Calculated properties

formula & symmetry & functional & result & experiment \\
\hline
KRuO3 & R-3m & r2SCAN & D$_{calc}$ 4.59 g/cm3; ΔE vs. competing phases 27 meV/atom; cohesive energy 4.54 eV per atom & - \\
ScB$_2$CO$_6$ & P$\bar{1}$, No. 2 & DD-r²SCANH & DD-r²SCANH E$_g$(min. direct) − E$_g$(fundamental) 0.17 eV & - \\
SrCoIO$_6$ & P312, No. 149 & r2SCAN & net spin moment 0.0 Bohr magnetons per atom & - \\
copper indium ditelluride (CuInTe$_2$) & Pna2$_1$, No. 33 & PBE & net spin moment 0.0 Bohr magnetons per atom & - \\
Gd$_2$NiCu$_3$ & Pmc2$_1$, No. 26 & PBE & calculated E$_{gap}$ 0.0 eV & - \\
FeTiO3 & P-1 & r²SCAN+U & volume per atom 11 Å3/atom & FeTiO3 (R-3): volume 10.53 Å³/atom (diffraction) \\
Ga2Ti7O6 & C2/m & r²SCAN+rVV10 & net spin moment 0.0 Bohr magnetons per atom & - \\
KB$_2$PO$_6$ & Fdd2, No. 43 & r2SCAN & net spin moment 0.0 Bohr magnetons per atom & - \\
NaLi$_2$SrH$_6$ & Fm$\bar{3}$m, No. 225 & r2SCAN & net spin moment 0.0 Bohr magnetons per atom & - \\
Pd$_6$BePb & P4/mmm, No. 123 & r2SCAN & heat of formation -0.2 eV per atom & - \\
KFeHgAs & P4/nmm, No. 129 & r2SCAN & heat of formation -0.3 eV per atom & - \\
Si$_2$O$_3$(OH)$_2$·3H$_2$O & P1, No. 1 & r2SCAN & D$_{calc}$ 1.57 g/cm3; ΔE vs. competing phases 29 meV/atom; cohesive energy 4.49 eV per atom & - \\
Rb$_{13}$Fe$_4$O$_{17}$ & P1, No. 1 & r²SCAN+U & heat of formation -1.5 eV per atom & - \\
bismuthinite (bismuth sulphide) & - & r²SCAN+rVV10 & D$_{calc}$ 6.81 g/cm3; ΔE vs. competing phases -83 meV/atom; cohesive energy 3.32 eV per atom & density 6.78 g/cm³ (bismuthinite, natural mineral), cohesive energy 2.89 eV per atom (heats of formation) \\
MgBeSiO$_4$ & I$\bar{4}$, No. 82 & r2SCAN & D$_{calc}$ 2.92 g/cm3 & - \\
UOF2 & P63/mmc & r²SCAN+rVV10 & largest atom-resolved magnetic moment 1.67 Bohr magnetons; magnetization 0.00 T; energy by which FM order is favored over the best competing order -3 meV per magnetic atom & - \\